Simulation summary

formula & space group & case & observed & theory & calculated band gap [eV] \\
\hline
GeO$_4$Sn & Cmmm, no. 65 & - & - & PBEsol & 0.92 \\
CsGe$_2$I$_6$K & R3m, no. 160 & - & - & HSE06@PBE & 1.47 \\
rhombohedral germanium telluride(11$\bar{2}$0) surface & - & 4.2 Å thick film & bulk GeTe (R3m): optical gap 0.8 eV (crystalline, approximate absorption edge, probably Burstein-shifted above the true gap) & HSE06@PBE & 0.82 \\
matlockite-type FISr & - & - & - & PBE+D3 & 4.38 \\
KAlF4 & I-4m2 & (100) surface, 18.3 Å film & - & HSE06@PBE & 8.28 \\
Ba$_2$O$_6$PbSn(100) surface & I4/m, no. 87 & 8.9 Å thick film & - & PBEsol & 0.49 \\
AgLi(001) surface & I4$_1$/amd, no. 141 & 4.5 Å thick film & - & PBE+D4 & 0.00 \\
YAlO$_3$ (yttrium orthoaluminate) & R$\bar{3}$c, no. 167 & - & - & HSE06 & 6.77 \\
CGeSi$_2$(100) surface & P$\bar{4}$m2, no. 115 & 15.6 Å thick film & - & r2SCAN & 0.00 \\
F$_4$MgZn(010) surface & Cmmm, no. 65 & 13.5 Å thick film & - & HSE06@PBE & 6.38 \\
B20 cobalt monogermanide(001) surface & P2$_1$3, no. 198 & 11.6 Å thick film & bulk CoGe (P213): band gap 0 eV (metallic, no gap) & LDA & 0.00 \\
Y & - & (0001) film, about 11 Å thick, with Zr for the outermost Y & - & PBE & 0.00 \\
Co$_2$SiSnV$_2$ & P$\bar{4}$m2, no. 115 & - & - & GW (G0W0 from PBE) & 0.62 \\
LaRhSi$_3$ & I4mm, no. 107 & - & band gap 0 eV (a metal, no gap) & rev-vdW-DF2 & 0.00 \\
hexagonal diamond tin(0001) surface & - & 11.3 Å slab, dangling bonds saturated with H & bulk Sn (α, Fd-3m): band gap 0.0 eV (300 K) & PBE & 0.00 \\
In$_2$N$_5$Sc$_3$ & - & (100) slab, thickness ≈ 9 Å, indexed as {211} in the underlying cubic cell, Y substituted for the outermost Sc & - & PBEsol & 0.00 \\
MoTe$_4$W & Pmma, no. 51 & - & - & HSE06 & 1.18 \\
Cu$_3$Mn$_2$ & C2/m, no. 12 & - & - & PBEsol & 0.00 \\
PbSe (lead selenide) & - & two-dimensional crystal & - & HSE06@PBE & 1.69 \\
BiSb$_3$Se$_2$Te$_4$ & Cm, no. 8 & two-dimensional crystal, N = 2 layers & - & HSE06@PBE & 0.64 \\
SSe$_3$W$_2$ & Cm, no. 8 & - & - & rev-vdW-DF2 & 0.97 \\
ZrO2 & Pca21 & - & ZrO2 (phase not stated): band gap 5.8 eV (indirect) & HSE06@PBE & 5.83 \\
HfPtS$_4$ & C2/m, no. 12 & two-dimensional crystal, N = 2 layers & - & HSE06@PBE & 1.63 \\
Al$_4$As$_2$GaP$_3$(11$\bar{2}$0) surface & R3m, no. 160 & 3.9 Å thick film & - & WC & 2.00 \\